| formula | symmetry | case | functional | remark | ionization potential (IP) [eV] | experimental value |
|---|---|---|---|---|---|---|
| ilmenite-type LiNbO3 (0001) | R-3 | t_film = 14.2 Å | HSE06@PBE | - | 7.91 | - |
| SrCaPBr | - | (110)-oriented film, thickness: approx. 9 Å, indexing: ordered cell | DFT (PBEsol) | - | 3.33 | - |
| GeTe | - | atomically thin sheet | DFT (PBEsol) | - | 4.38 | - |
| La3SiI5 (001) | P-1 | t_film = 9.1 Å | DFT (PBEsol) | - | 3.93 | - |
| InAlS3 | Cm | atomically thin sheet, 2L | r2SCAN+D3(BJ) | doubtful | 6.83 | - |
| cuprite (Cu2O) | - | (111) face, t_film = 7.3 Å | HSE03 | - | 5.55 | ionisation energy = 5.54 eV (cuprite, simple cubic, (111) face, 300 K, photoemission with 6 eV laser light) |
| ZrSnSSe3 | Cm | atomically thin sheet, 2L | HSE06@PBE | doubtful | 6.43 | - |
| NaYbS2 (11-20) | R-3m | t_film = 7.8 Å | LAK | 4f levels left out | 5.47 | - |
| Ga2Al2PN3 (110) | Fmm2 | t_film = 11.9 Å | DFT (PBEsol) | - | 4.54 | - |
| Ga2SeS | R3m | atomically thin sheet, 1L | HSE06@PBE | doubtful | 6.44 | - |
| Cd2PCl (11-20) | R3m | t_film = 8.6 Å | r2SCAN meta-GGA | - | 5.53 | - |
| GaSe | - | neutral selenium vacancy in a sheet, supercell of 32 atoms | r2SCAN meta-GGA | doubtful | 5.68 | - |